First-principles data

| crystal | symmetry | system | experiment | method | remark | result |
|---|---|---|---|---|---|---|
| KTlH2F4 | I422 | - | - | HSE06 | - | energy of formation -2.07 eV/atom |
| Hf8CN | Fm-3m | - | - | r2SCAN | - | density of states within about 0.2 eV of the Fermi level 1.045 states/eV per atom |
| iron monosilicide | P6/mmm | - | - | TM | doubtful | spin polarisation near the Fermi level -53.44 % |
| 4H-tin disulfide | - | - | SnS2 (CdI2 type, P-3m1): smallest direct gap 2.88 eV (single crystal, forbidden direct transitions, optical absorption) | HISS+SOC | - | calculated smallest direct gap 2.402 eV |
| Nb8Cr | I4/mmm | - | - | PBEsol | - | calculated band gap 0.00 eV |
| TaNbAsP | Pc | - | - | r2SCAN | - | volume 16.7 Å³/atom |
| BeZn4Se2Te3 | Cm | - | - | PBEsol | - | energy of formation -0.49 eV/atom |
| IrBiSe | P213 | at the lattice parameters of IrBiS | - | DD-PBE0+SOC | - | calculated band gap 0.82 eV |
| Mg4LaZn | P4/mmm | - | - | MACE-MPA-0 (machine-learned potential) | - | energy of formation -0.06 eV/atom |
| manganese metasilicate | R-3 | under biaxial strain of +0.8% in the (0001) plane | - | PBEsol | - | largest spin moment on one atom 4.112 μB; energy relative to the unstrained cell 1.618 meV/atom; mean in-plane stress, positive in tension 3.428 GPa |
| CaMnTe2O8 | C2/m | - | - | r2SCAN | - | net moment 0.25 μB/atom |
| La3Ge | Pm-3m | at the lattice parameters of La3Sn | - | AM05 | - | density of states within about 0.2 eV of the Fermi level 1.312 states/eV per atom |
| Y3InO | Pm-3m | - | - | PBEsol | - | volume 21.0 Å³/atom |
| PbCd4SeTe4 | I4/mmm | at the lattice parameters of PbSn4SeTe4 | - | HSE06 | - | density of states within about 0.2 eV of the Fermi level 0.275 states/eV per atom |
| In2GaAlSb2P2 | P1 | - | - | WC | doubtful: it includes the strain energy of another functional's geometry | energy of formation -0.21 eV/atom |
| AuCu4 | I4/m | - | - | PET-OMat-S (machine-learned potential) | - | energy of formation -0.03 eV/atom |
| Rb2ZnSe2 | Ibam | - | - | PBEsol | - | bulk modulus 22 GPa |
| NaBiF6 | R-3 | - | volume 16.36 Å³/atom (diffraction) | PBEsol+D3(BJ) | - | volume 15.1 Å³/atom |
| B1 lead selenide | - | uniaxially strained by -3.6% along [111] | unstrained PbSe (Fm-3m): zone-centre TO phonon 44 cm⁻¹ (300 K) | r2SCAN | without LO-TO splitting | top optical phonon 52 cm-1 |
| Hg3S2Se | R3m | - | - | PBEsol | - | lowest optical phonon at the zone centre (negative if imaginary) 15.83 cm⁻¹; mean lattice thermal conductivity at 300 K 0.812 W/(m K); lattice thermal conductivity across the c axis at 300 K 0.844 W/(m K); lattice thermal conductivity along the c axis at 300 K 0.748 W/(m K); mean lattice thermal conductivity at 300 K with a single isotope of each element 0.814 W/(m K) |
| yellow mercuric iodide | Cmc21 | at 0.5 gigapascals | HgI2 (β, Cmc21) at ambient pressure: band gap 2.39 eV | DD-PBE0 | - | calculated band gap 3.41 eV |
| BaH2 | Pnma | - | - | WC | - | calculated band gap 2.66 eV |
| Mo2RuRh3Si2 | I4mm | uniaxially strained by -1.6% along [110] | - | r2SCAN | - | mean transverse strain 0.372 % |
| scandium monogermanide | Cmcm | strained +4.5% in shear between [001] and [100] | - | HISS | without LO-TO splitting | top optical phonon 300 cm-1 |